First-principles data

Formula  Symmetry  System  measured  Method  Remark  Result
ordered Cs₀.₅Rb₀.₅AuTeSe₂  C2, #5  +1% [100] uniaxial strain  -  PET-OMat-S+D3(BJ) (machine-learned potential)  -  volume 31 Å3/atom
Al₆O₁₂W  R3̄, #148  -  -  r2SCAN meta-GGA  -  static dielectric constant κ 21
ZnNi2In  P63/mmc  -  -  DFT-LDA  -  theoretical bandgap energy 0.0 eV
AsCrF₆  R3̄, #148  -  -  r²SCAN50  -  volume 13 Å3/atom
Co₄Zn  I4/m, #87  -  -  PBEsol+DMFT  -  largest screened d-shell local moment in the paramagnetic phase 0.821 μ_B; maximum short-time (τ = 0) d-shell moment 1.595 μ_B; quasiparticle mass renormalization 2.459
ordered Ga₀.₈Al₀.₂P₀.₈As₀.₂  Imm2, #44  -  -  r²SCAN+SOC  -  theoretical bandgap energy 1.7 eV
NaGeP  P3m1  -  -  vdW-DF3-opt1  -  m_e* 0.25 m_0
Al₂C₄Mo₅Ti  P3m1, #156  -  -  GGA-PBEsol  without LO-TO splitting  highest-frequency Γ mode without LO–TO splitting 677 1/cm
Pb7Si  P-43m  -  -  DFT-LDA  doubtful: it includes the strain energy of another functional's geometry  enthalpy of formation 0.3 eV/atom
magnesium scandium selenide  R3̄m, #166  -  MgSc2Se4 (Fd-3m): optical gap 2.3 eV (a weak edge, below a stronger one near 2.8 eV, at 295 K, from a Tauc plot of absorption, on a powder)  HSE06+D3  -  theoretical bandgap energy 2.4 eV
BaO₃Sb  R3̄, #148  -  -  MACE-MPA-0+D3(BJ) (machine-learned potential)  -  volume 16 Å3/atom
Pb₅SrTe₆  C2/m, #12  +3% equibiaxial strain in (010)  -  DD-RSH-CAM  -  theoretical bandgap energy 1.4 eV